DFT results

Formula, Space group, measured, Theory, Result
RhLaGe, #62, -, r2SCAN, magnetic moment 0.0 μB/atom
vanadium dioxide (VO2), #31, -, r2SCAN+U, largest atomic moment 0.82 μB
Ga5Co6Ge2, #166, -, r2SCAN, volume 12 Å³/atom
LiUNbO6, P21/c, -, r2SCAN+U, density 5.88 g/cm³; energy above competing phases -20 meV/atom
Eu2InN, Cmcm, -, r2SCAN+U, energy of the trivalent state above the divalent one 0.18 eV per ion; shrinkage in volume from the divalent to the trivalent state 11.2 %
tin(IV) fluoride (SnF4), #139, "formation enthalpy = -1188 kJ/mol, or -2.463 eV/atom (298.15 K)", optB86b-vdW, formation energy -2.5 eV/atom
cubic Laves phase Mn2Pu, -, -, PBE, magnetic moment 0.3 μB/atom
V2Cs7I5Br6, #12, -, r2SCAN+U, volume 46 Å³/atom
AuLi3O3, #136, -, r2SCAN, formation energy -1.5 eV/atom
Na2O2, Immm, Na2O2 (P-62m): volume = 12.48 Å³/atom (diffraction), r2SCAN, volume 13 Å³/atom
W2CsCl7, #131, -, r2SCAN+U, calculated least direct gap 1.95 eV
YRb3Cl6, #14, -, G0W0 with spin-orbit coupling, calculated band gap 8.7 eV
ULa2O6, #12, -, r2SCAN, shear modulus 61 GPa; Young's modulus 161 GPa
IrKCs2O6, #225, -, r2SCAN, formation energy -1.1 eV/atom
NaLuF4, P1, -, r2SCAN, magnetic moment 0.0 μB/atom
Sn2Ni9Ca5B2, #187, -, r2SCAN, density 5.93 g/cm³; energy above competing phases 65 meV/atom; cohesive energy 4.30 eV/atom; states at Fermi level 0.82 per eV per atom
Cr2MnO5, #15, -, r2SCAN+U, formation energy -2.1 eV/atom
Ca2Mn5Al3, I4/mmm, -, "LDA, by a search for non-collinear orders", net moment with spins free to turn 5.45 μB per formula unit
P2-type Mg2K2TeO6, -, -, r2SCAN+rVV10, shear modulus 45 GPa; Young's modulus 114 GPa
C5H5NCl2, Cm, -, r2SCAN+D4, volume 13 Å³/atom
Ni6Ge2P, P-62m, -, r2SCAN, formation energy -0.4 eV/atom
Fe4BaRaO8, #149, -, r2SCAN+U, magnetic moment 0.0 μB/atom
AlScB2O6, #15, -, r2SCAN, calculated band gap 5.0 eV
RbNaSiF6, P42/mmc, -, r2SCAN, volume 15 Å³/atom
SnAl2ZnN4, #82, -, r2SCANh, magnetic moment 0.0 μB/atom
CdPtGd, #189, -, r2SCAN, shear modulus 31 GPa; Young's modulus 84 GPa
Rb2PdP2, Cmcm, -, r2SCAN, magnetic moment 0.0 μB/atom
NbSn2, P6222, -, r2SCAN, formation energy -0.1 eV/atom
A15 SnZr3, -, -, PBE, formation energy -0.4 eV/atom
brownmillerite AlMnSr2O5, -, -, r2SCAN+U, largest atomic moment 3.28 μB; magnetisation 0.00 T; lead of parallel spins over the best other order -8.8 meV per magnetic atom
SnTh3, #221, -, r2SCAN, bulk modulus 70 GPa
Cs2CdSnTe4, I-42m, -, r2SCAN+rVV10, volume 39 Å³/atom